Calculated properties

With DD-r2SCANH with spin-orbit coupling, we obtain for tetragonal BaZrN2 (No. 129) a computed band gap of 2.33 eV. In experiments on it, the band gap is 1.97 eV (polycrystal, optical absorption edge).